DFT results

Within r2SCAN, SeO3 (selenium(VI) oxide) in Pnna is found to have a mass per unit volume of 5.047 g cm⁻³, a mean NN distance of 1.784 Å, a lattice constant a of 4.713 Å, a lattice parameter b of 4.533 Å, a unit-cell edge length c of 7.821 Å and a mean nearest-neighbour (NN) distance of selenium for a coordination number of 6 of 1.817 Å. When SeO3 (P-421c) is measured, the density is 3.44 g/cm³. Within r2SCAN, Ca2CdWO6 in R3 is found to have an electron band mass of 1.29 m_e. Mg2Cd2HgS5 in Imm2 was studied in r2SCAN, where its static relative permittivity equals 9.4. SnS (stannous sulfide) in Cmc21 was studied in rev-vdW-DF2, where its average volume per atom equals 24.7 Å³/atom. In experiments on SnS (Pnma), the volume is 24.54 Å³/atom (diffraction). Within r2SCAN, Mg3 Nb2 in R-3m is found to have a frequency of the lowest Γ-point optical mode (negative values denote imaginary frequencies) of -75.95 cm^-1. Cd1 Hg1 Mg5 S7 in R3m was studied in PET-OMAD-S+D3(BJ) (machine-learned potential), where its elastic stiffness coefficient c44 equals 13.85 GPa, its Poisson's ratio (Voigt–Reuss–Hill average) equals 0.384, its speed of sound (longitudinal, polycrystalline) equals 4.836 km/s, its shear sound speed (polycrystalline) equals 2.101 km/s and its elastic-constant Debye temperature T_D equals 250.1 K. Within HSE06, As5 Ga1 In4 in Imm2 is found to have an electron band mass of 0.03 m_e. Within PBEsol, FrNa2AsS4 in I-42m (+2.25% biaxial strain in the (100) plane) is found to have a strain energy per atom of 3.106 meV/atom and a ⟨σ_∥⟩ (tension positive) of 0.751 GPa. As2 Cl2 O6 Ti1 in P-3 was studied in rVV10, where its frequency of the lowest Γ-point optical mode (negative values denote imaginary frequencies) equals 70.31 cm^-1. Within PBEsol, Al2 Si1 Ti1 in I-4m2 (on the lattice of ZrAl2Si) is found to have an electronic DOS in a window of about ±0.2 eV centered on the Fermi energy of 0.309 states/eV per atom, a mean Fermi speed of 2.874 10⁵ m/s, an in-plane Drude plasma frequency of 2.418 eV and a basal-plane ρλ of 30.01 10⁻¹⁶ Ω m². Within optB86b-vdW, In1 Mg5 Si1 in P4/mmm is found to have a formation enthalpy of -0.05 eV per atom. S1 Se2 Y2 in P-1 was studied in PET-OMat-S (machine-learned potential), where its shear modulus (VRH average) equals 28.13 GPa, its VRH Young's modulus equals 69.31 GPa, its highest Gamma-point phonon wavenumber of the calculated cell equals 269.1 cm^-1, its ΔH_mix relative to Y2Se3 (C2/m) and Y2S3 (C2/m) equals -1.245 meV/atom, its Poisson's ratio (Voigt–Reuss–Hill average) equals 0.232 and its speed of sound (longitudinal, polycrystalline) equals 4.301 km/s. Ca1 Li1 Sn1 in I4/mmm was studied in r2SCAN, where its frequency of the lowest Γ-point optical mode (negative values denote imaginary frequencies) equals 67.66 cm^-1. As2 Ga1 In3 P1 Sb1 in Cm was studied in r2SCAN, where its frequency of the lowest Γ-point optical mode (negative values denote imaginary frequencies) equals 38.74 cm^-1. Within PBEsol, Co2 Nb1 Zn1 in Fm-3m (+2.4% biaxial strain in the (001) plane, other dimensions held) is found to have a frequency of the lowest Γ-point optical mode (negative values denote imaginary frequencies) of 182.5 cm^-1. Br1 Cl5 Cs2 Ga2 in P1 (+1% biaxial strain in the (001) plane) was studied in HSE06, where its calculated lowest direct bandgap equals 4.779 eV. Within HSE06, Nb2C (niobium hemicarbide) in P-3m1 (-3.6% uniaxial strain along [0001], other dimensions held) is found to have an electronic DOS in a window of about ±0.2 eV centered on the Fermi energy of 0.245 states/eV per atom, a mean Fermi speed of 4.168 10⁵ m/s, a strain energy per atom of 27.23 meV/atom and a uniaxial stress σ (positive in tension) of -18.88 GPa. CuAu-ordered GaAlN2 (+1.12% shear strain between [100] and [001]) was studied in PBEsol on HSE06 bands + spin-orbit coupling, where its spherically averaged electron mobility μ_n (300 K) equals 1091 cm²/(V s) and its direction-averaged hole drift mobility at 300 K equals 66.27 cm²/(V s). Experimentally, Al0.5Ga0.5N (alloy, P63mc) has an electron mobility of 74 cm²/(V s) (film, 4.4e+18 carriers per cm³, n-type, Si-In co-doped). Experimentally, Al0.5Ga0.5N (alloy, wurtzite, P63mc) has a hole mobility of 2.7 cm²/(V s) (film, 2.2e+17 carriers per cm³, p-type, Mg-doped, on AlN/sapphire template). Within LDA, fluorite-type AuIn2 (+1% biaxial strain in the (110) plane, other dimensions held) is found to have a frequency of the lowest Γ-point optical mode (negative values denote imaginary frequencies) of 118.0 cm^-1. Co1 Ni4 Pd1 in Cmmm (+0.75% biaxial strain in the (001) plane) was studied in PBEsol, where its frequency of the lowest Γ-point optical mode (negative values denote imaginary frequencies) equals 150.6 cm^-1. Al3 Cu1 Nb1 Ti1 in R3m was studied in r²SCAN+D3(BJ)-ATM, where its average volume per atom equals 14.9 Å³/atom. Within HSE06, Rb3P (trirubidium phosphide) in P63/mmc is found to have a mass per unit volume of 2.916 g cm⁻³, a mean NN distance of 3.466 Å, a lattice constant a of 5.985 Å, a unit-cell edge length c of 10.55 Å and a mean radius of the first coordination shell around the rubidium site of 3.797 Å. Within r2SCAN, B1 Ni1 Pt2 Y1 in P4/mmm is found to have a formation enthalpy of -0.68 eV per atom. Ag1 Cu1 Ti4 Zr6 in I4/mmm was studied in SCAN, where its electronic DOS in a window of about ±0.4 eV centered on the Fermi energy equals 1.100 states/eV per atom.